DFT results

* farringtonite magnesium phosphate(011) surface in #14, O-terminated, with Mg, O, P and O beneath: r2SCAN meta-GGA O surface-atom displacement along the outward normal, referenced to the slab center -0.11 Å
* ScV0.5P0.5O4 in #141, random substitutional alloy: HSE06 hybrid DFT calculated Eg 4.5 eV; vs experiment: undoped ScV0.5P0.5O4 (alloy, I41/amd): band gap = 3.46 eV (295 K, diffuse reflectance)
* Ti1.5V1.5B4 in Immm, random alloy: r2SCAN meta-GGA heat of formation -0.9 eV/atom
* ordered Ba0.25Sr0.75S(111) surface in #123, BaS-terminated, with SrS beneath and, on the other side, SrS-terminated, with SrS and SrS beneath: r2SCAN+rVV10 γ_avg 0.64 J m⁻², occupied surface-state level above the bulk VBM 0.39 eV, isotropic part of the mean tensile surface stress 0.5 N/m
* magnesium silicon phosphide (MgSiP2) in #33, C on the P site (C(P)), Wyckoff 4a (0.05, 0.61, 0.36), at the chemical potential limit that most favors the defect: r2SCAN with HSE06 band edges (remark: further charges may be stable) charge-state +1 formation energy (EF at the VB maximum) 2.75 eV, charge-state 0 formation energy (EF at the VB maximum) 2.72 eV, charge-state -1 formation energy (EF at the VB maximum) 3.07 eV
* sinoite (disilicon dinitride oxide), H–vacancy defect pair (H(i)–V(O)): r2SCAN meta-GGA (remark: the atom fills the vacancy) complex binding energy for V(O) (q = 0) + H(i) (q = +1) → (V(O)–H(i)) (q = +1) (energy cost of separating the pair) 0.90 eV
* MnSnF4 in P-1, (1-10) surface, ending in half a plane of Sn2F2 over F: r2SCAN+U local moment on the manganese atoms nearest the surface 4.18 Bohr magnetons
* LiBeN in P21/c, Be vacancy, in the growth that favours it most: r2SCAN with HSE06 band edges charge-state +4 formation energy (EF at the VB maximum) 1.90 eV, charge-state +3 formation energy (EF at the VB maximum) 1.77 eV, charge-state 0 formation energy (EF at the VB maximum) 3.86 eV, charge-state -1 formation energy (EF at the VB maximum) 5.28 eV, charge-state -2 formation energy (EF at the VB maximum) 7.42 eV
* LuBiO4 in #15, neutral vacancy on the O sublattice (V(O)), 8f (0.18, 0.28, 0.67), under oxygen-rich growth conditions: r2SCAN meta-GGA E_form 1.0 eV
* zincospiroffite (Zn2Te3O8), F on the O site (F(O)), on the 8f position with (x, y, z) = (0.2, 0.39, 0.19): r2SCAN with HSE06 band edges zero-phonon line for hole capture in charge state -1 2.95 eV, structural relaxation energy after a defect of charge -1 captures a hole 0.97 eV, mean phonon energy Eph for capture of a hole by the -1 charge state 48 meV, classical hole capture barrier (q = -1) 1.02 eV, luminescence band maximum for radiative capture of a hole by the defect with charge -1 1.98 eV, emission FWHM at 300 K for hole capture in charge state -1 0.59 eV
* scheelite gadolinium vanadate(110) surface, terminated by half a layer of O, with half a layer of O and GdV beneath, from the bulk band edges: r2SCAN meta-GGA E_vac − E_CBM 4.4 eV
* zinc-blende boron arsenide in #216, Ge hopping between interstitial positions, +2 charge state: HSE06 hybrid DFT (remark: In r2SCAN a form with the displaced host atom further from the guest, or the host further rearranged, lies up to 0.7 eV below the lowest compact form) energy barrier for three-dimensional migration 1.85 eV